Compound; Symmetry; Case; Functional; Remark; Result; lab value
SnMn₂Cr; Fm3̄m; -; PET-OMat-S (machine-learned potential); -; "polycrystalline P-wave velocity 3.471 km/s; isotropic aggregate VS 2.332 km/s; Debye temperature (elastic) 314.9 K"; -
AlN; F-43m; +2.4% uniaxial strain along [111]; PBE0; -; calculated smallest valence-to-conduction band gap at the same k-point 6.169 eV; AlN (F-43m): smallest direct gap 5.93 eV (film, spectroscopic ellipsometry)
γ-Si₃N₄; Fd3̄m; -0.8% biaxial strain in the (110) plane; GFN1-xTB (tight binding); -; electron effective mass 1.05 m0; Si3N4 (amorphous): electron mass 0.5 m_e (film, approximate value)
TiS₂; -; freestanding sheet; PBE; -; E_vac − E_CBM 5.72 eV; -
KScTi2O6; Pmm2; -; PBEsol; -; hole eff. mass (directional harmonic avg.) 2.215 m0; -
Bi₂InTl; P4/mmm; -; PBE+SOC; -; calculated electronic band gap 0.00 eV; -
Sn₄AgAuCu₄; Pm; on the lattice of Pd4AuAgSn4; WC; -; DOS within ~0.2 eV of EF 0.361 states/eV per atom; -
SnGaRu₆; P6̄m2; -; SevenNet-l3i5 (machine-learned potential); -; lowest q = 0 optical phonon frequency ν_opt (minus sign if imaginary) -26.79 cm^-1; -
Mo₂SeTe₃; P3m1; +1% uniaxial strain along [11-20]; BLYP; -; calculated smallest valence-to-conduction band gap at the same k-point 0.861 eV; -
PtCoNi6; P4/mmm; -; MACE-MPA-0 (machine-learned potential); without LO-TO splitting; maximum zone-center phonon frequency (no LO-TO splitting) 254 cm^-1; -
MgKP; P4/nmm; -; GW (G₀W₀@PBE); -; calculated electronic band gap 2.73 eV; -
Sn2GeSiO8; P2/m; +2.25% biaxial strain in the (001) plane, other dimensions held; r2SCAN+D3(BJ); -; calculated electronic band gap 1.29 eV; -